Calculated properties

Compound; Symmetry; System; Theory; Remark; Result; lab value
ordered Cd0.5Hg0.5Se0.5Te0.5; R3m; at 3 GPa; r²SCAN; -; wavenumber of the lowest-lying optical phonon at the Brillouin zone centre (negative if imaginary) 14.86 cm-1; -
cubic double perovskite Ba2CaMoO6; -; (001) plane strained biaxially by +1.5%; GGA-PBE; -; "wavenumber of the lowest-lying optical phonon at the Brillouin zone centre (negative if imaginary) -98.70 cm-1; ⟨ε_∞⟩ 4.761; polarization-averaged long-wavelength refractive index 2.182; birefringence n_∥ − n_⊥ relative to the optic axis 0.003"; -
cubic BaO3Ti; Pm-3m; -; r²SCAN; -; wavenumber of the lowest-lying optical phonon at the Brillouin zone centre (negative if imaginary) -210.7 cm-1; -
Al2GaSb3; P3m1; (10-10) plane strained biaxially by +1.6%; GGA-PBEsol; -; wavenumber of the lowest-lying optical phonon at the Brillouin zone centre (negative if imaginary) 43.40 cm-1; -
YLuTa2O8; C2; -; MACE-MPA-0 (machine-learned potential); -; wavenumber of the lowest-lying optical phonon at the Brillouin zone centre (negative if imaginary) 99.29 cm-1; -
CoFeNiPt; Pmmm; -; SevenNet-l3i5 (machine-learned potential); -; wavenumber of the lowest-lying optical phonon at the Brillouin zone centre (negative if imaginary) 61.51 cm-1; -
hcp Pd; -; -; SevenNet-0 (machine-learned potential); -; wavenumber of the lowest-lying optical phonon at the Brillouin zone centre (negative if imaginary) 77.35 cm-1; -
MgNi3Si; Pm-3m; -; SevenNet-l3i5 (machine-learned potential); -; wavenumber of the lowest-lying optical phonon at the Brillouin zone centre (negative if imaginary) -144.0 cm-1; -
ordered MoSSe0.75Te0.25; P3m1; -; GFN1-xTB (tight binding); doubtful: it relaxed to a cell whose proportions differ from the given one's by over 8%; wavenumber of the lowest-lying optical phonon at the Brillouin zone centre (negative if imaginary) 11.45 cm-1; -
Co3Fe2Ni3; R-3m; -; PET-OMat-S (machine-learned potential); -; wavenumber of the lowest-lying optical phonon at the Brillouin zone centre (negative if imaginary) 97.38 cm-1; -
ordered Cs0.5Li0.5TaO3; Pmm2; -; SevenNet-0 (machine-learned potential); -; wavenumber of the lowest-lying optical phonon at the Brillouin zone centre (negative if imaginary) 60.14 cm-1; -
orthorhombic MgSiN2; Pna21; -; GGA-PBE; -; "wavenumber of the lowest-lying optical phonon at the Brillouin zone centre (negative if imaginary) 214.0 cm-1; ⟨ε_∞⟩ 4.351; polarization-averaged long-wavelength refractive index 2.086"; -
SbI3; P-31m; -; PBE+D3(BJ); -; "wavenumber of the lowest-lying optical phonon at the Brillouin zone centre (negative if imaginary) 37.10 cm-1; ⟨ε_∞⟩ 7.639; polarization-averaged long-wavelength refractive index 2.764"; SbI3 (R-3): electronic permittivity = 5.3 (in the basal plane), refractive index = 2.78 (at 589 nm, 298 K)
SSb2Te2; R3m; at 3 GPa; PET-OMat-S+D3(BJ) (machine-learned potential); -; wavenumber of the lowest-lying optical phonon at the Brillouin zone centre (negative if imaginary) 60.22 cm-1; -
ordered Cd0.5Hg0.5Te; P-4m2; -; PET-OMat-S (machine-learned potential); -; wavenumber of the lowest-lying optical phonon at the Brillouin zone centre (negative if imaginary) 26.49 cm-1; -
Ba2N2Zn; I4/mmm; (100) plane strained biaxially by -3%; MACE-MPA-0 (machine-learned potential); -; wavenumber of the lowest-lying optical phonon at the Brillouin zone centre (negative if imaginary) 72.02 cm-1; -